[r2SCAN+U] Mn₂V₄O₁₃ [No. 2]: magnetic moment per atom = 0.00 μB/atom
[PBE] Cs₂KCoCl₆ [No. 225]: mean atomic volume = 30.3 A^3/atom
[r2SCAN+rVV10] SrZrTe₃ [No. 62]: magnetic moment per atom = 0.00 μB/atom
[PBE] tetradymite Bi₂Te₂S: mean atomic volume = 34.2 A^3/atom [experiment: volume 32.48 Å³/atom (diffraction)]
[r²SCAN] SbBO₃ [No. 14]: magnetic moment per atom = 0.00 μB/atom
[r²SCAN] Ti4Mo2HgSb [Pmmm]: mean atomic volume = 17.0 A^3/atom
[r²SCAN] stetindite (CeSiO₄): bulk modulus B = 168 GPa [experiment: bulk modulus 171 GPa (zircon, powder, 300 K, high-pressure synchrotron XRD)]
[r²SCAN] Cs₅(O₂)₂(OH)₃·H₂O [No. 1]: mean atomic volume = 19.3 A^3/atom
[r²SCAN] UMgRh₂ [No. 225]: mean atomic volume = 17.7 A^3/atom
[r2SCAN+rVV10] Ag₂ReCl₆ [No. 148]: ΔEf = -0.83 eV/atom
[r²SCAN] YPt [No. 221]: mass density = 11.17 g/cm3, cohesive energy per atom = 6.18 eV/atom, electronic density of states at the Fermi level N(EF) = 0.50 per eV per atom
[r²SCAN] Ca3Mn2O7 [Cmc21]: ΔEf = -2.74 eV/atom
[r²SCAN] HfMnSi [Pnma]: ΔEf = -0.72 eV/atom
[r²SCAN] NiPtAl₂ [No. 123]: magnetic moment per atom = 0.00 μB/atom
[HSE06] MnF3 [C2/c]: computed direct band gap = 3.65 eV, mass density = 3.42 g/cm3 [experiment: density 3.701 g/cm³ (monoclinic, VF3 type, powder, 291 K, X-ray diffraction)]
[PBEsol+DMFT at 600 K] Ca₂FeTaO₆ [No. 146], double counting: following, kelvin: 600: magnetic-ion contribution to the states at the poorer edge of the DMFT gap (0 if there is no gap or a wide band sets it) = 4 %
[r²SCAN] Li₃LuO₃ [No. 167]: ΔEf = -2.56 eV/atom
[r2SCAN+rVV10] La₃HfBi₅ [No. 193]: mean atomic volume = 30.1 A^3/atom [experiment: volume 29.77 Å³/atom (293 K, diffraction)]
[r2SCAN+rVV10] KAlMo₂O₈ [No. 164]: bulk modulus B = 50 GPa
[r2SCAN+rVV10] K₂Tl₃I₇ [No. 10]: magnetic moment per atom = 0.00 μB/atom
[PBE] Li₂BeSi [No. 194]: mass density = 1.53 g/cm3, cohesive energy per atom = 3.08 eV/atom, electronic density of states at the Fermi level N(EF) = 0.10 per eV per atom
[r²SCAN] wurtzite-stannite Cu₂ZnGeSe₄: ΔEf = -0.43 eV/atom
[r²SCAN] Na₂FeHfS₄ [No. 82]: ΔEf = -1.25 eV/atom
[r²SCAN] Sr2Fe5O10 [P1]: magnetic moment per atom = 0.29 μB/atom
[r2SCAN, on the structure from r2SCANh] chalcopyrite CuBSe₂: r2SCAN electronic dielectric constant ε∞ = 8.81
[r²SCAN] TiFeSi [No. 62]: ΔEf = -0.60 eV/atom
[r2SCAN+rVV10] CaLa₂Se₄ [No. 122]: bulk modulus B = 62 GPa
[r2SCAN+rVV10] Lu₂HfN₃Br [No. 166]: ΔEf = -1.99 eV/atom
[HSEsol] chalcopyrite AgAlS₂: computed direct band gap = 3.08 eV, mass density = 3.99 g/cm3, energy above the convex hull of competing phases = -70 meV atom⁻¹ [experiment: band gap 3.19 eV (single crystal, 300 K, thermoreflectance), density 3.94 g/cm³ (chalcopyrite)]
[DD-RSH-CAM] Mg₃H(BH₄)₅ [No. 9]: computed lowest direct band-to-band transition energy minus band gap in DD-RSH-CAM = 0.04 eV
[r²SCAN] CePt₂Al₃ [No. 191]: computed bandgap energy = 0.00 eV
[PBEsol] Ti₄H₃ [No. 220]: mass density = 4.34 g/cm3, electronic density of states at the Fermi level N(EF) = 1.27 per eV per atom